Calculations on BiClPo [#156] with r2SCAN+rVV10 yield a heat of formation of -0.67 eV atom⁻¹.
With r2SCAN meta-GGA, we obtain for Gd2AlSi2 [Immm] a heat of formation of -0.72 eV atom⁻¹.
With a test of r2SCAN's magnetic order (no splitting calculated), we obtain for double perovskite Ba<sub>2</sub>O<sub>6</sub>OsY an average altermagnetic spin splitting (HSE06) of 0.000 eV.
With r2SCAN linear response, we obtain for KVBr3 [P63/mmc] a θ<sub>CW</sub> (linear response) of -377 K.
Calculations on Os<sub>2</sub>Ta<sub>2</sub>WZr [#123] with r2SCAN meta-GGA yield a theoretical density of 16.82 g/cm³, an energy above the lowest-energy combination of other phases of 33 meV/atom, an E<sub>coh</sub> per atom of 8.04 eV atom⁻¹ and a total DOS at the Fermi energy of 0.25 per eV per atom.
With HSE06 hybrid DFT, we obtain for AlCuMg<sub>3</sub>S<sub>5</sub> [#156] a calculated min. direct gap of 1.33 eV, a theoretical density of 2.97 g/cm³ and an energy above the lowest-energy combination of other phases of 81 meV/atom.
Calculations on AsNiSc [#216] with GGA-PBE yield a calculated min. direct gap of 1.18 eV.
With HSE06 hybrid DFT, we obtain for F<sub>4</sub>LiMo [#65] a calculated min. direct gap of 3.75 eV and a theoretical density of 4.10 g/cm³.
Calculations on Cl<sub>2</sub>CrCsF [#9] with r2SCAN+U+rVV10 yield a theoretical density of 3.77 g/cm³ and an energy above the lowest-energy combination of other phases of 28 meV/atom.
With GGA-PBE, we obtain for Fe7As [I4/mmm] (transition: Curie) an energy of the disordered local moment (DLM) state above the ordered state of 171 meV per spin, a retention of local moment size upon spin disordering of 92 % and a pressure change ΔP induced by magnetic disorder of -0.4 GPa.
With r2SCAN+rVV10, we obtain for IrSeBr [P63mc] a theoretical density of 8.53 g/cm³, an energy above the lowest-energy combination of other phases of 45 meV/atom and an E<sub>coh</sub> per atom of 4.26 eV atom⁻¹.
Calculations on Cd<sub>4</sub>GdPt<sub>3</sub> [#71] with r2SCAN meta-GGA (remark: the magnetic order is undecided) yield a net magnetic moment μ of 0.91 μ_B/atom.
With r2SCAN meta-GGA, we obtain for C<sub>2</sub>O<sub>6</sub>RbSc [#148] a bulk elastic modulus of 47 GPa.
Calculations on ZrPd2Si2 [I4/mmm] with r2SCAN meta-GGA yield a heat of formation of -0.81 eV atom⁻¹.
Calculations on Th2AsI2 [R-3m] with r2SCAN+rVV10 yield a heat of formation of -1.42 eV atom⁻¹.
Calculations on MnO<sub>2</sub> [#10] with r2SCAN+U yield a maximum magnetic moment on an individual atom of 2.70 μB, a μ_0M_s of 0.59 T and an energy advantage of parallel spin alignment over the best alternative arrangement of -18 meV per magnetic atom. As measured, MnO2 (rutile, P42/mnm) has an ordered moment of 2.34 μB (for Mn, neutron scattering).
Calculations on guyanaite (CrHO<sub>2</sub>) [#31] with r2SCAN meta-GGA yield a heat of formation of -1.93 eV atom⁻¹. In the lab, Cr2O3(H2O) (phase not stated) shows a formation enthalpy of -360 kcal/mol (298 K).
With GGA-PBE, we obtain for BaO<sub>8</sub>Rh<sub>4</sub> [#87] a net magnetic moment μ of 0.00 μ_B/atom.
Calculations on wulfenite (PbMoO4) [I41/a] with r2SCANh yield an atomic volume of 14.9 A^3/atom. In the lab, it shows a volume of 14.88 Å³/atom (diffraction).
With r2SCAN meta-GGA, we obtain for As<sub>6</sub>LaMg<sub>7</sub>Na [#146] a theoretical density of 3.74 g/cm³, an energy above the lowest-energy combination of other phases of 1 meV/atom and an E<sub>coh</sub> per atom of 3.21 eV atom⁻¹.
Calculations on As<sub>2</sub>Se<sub>3</sub> [#12] with r2SCAN+rVV10 yield a heat of formation of -0.12 eV atom⁻¹. Measurements on As2Se3 (monoclinic, P21/c) find a formation enthalpy of -0.2125 eV/atom (298.15 K).
Calculations on LaIrGe [P4/nmm] with GGA-PBE yield a net magnetic moment μ of 0.00 μ_B/atom.
With r2SCAN meta-GGA, we obtain for MnFePt2 [I4/mmm] a net magnetic moment μ of 0.14 μ_B/atom.
Calculations on Au<sub>2</sub>Mn<sub>2</sub>SbSn [#115] with r2SCAN meta-GGA yield a theoretical density of 9.51 g/cm³, an energy above the lowest-energy combination of other phases of 1 meV/atom, an E<sub>coh</sub> per atom of 3.43 eV atom⁻¹ and a total DOS at the Fermi energy of 0.17 per eV per atom.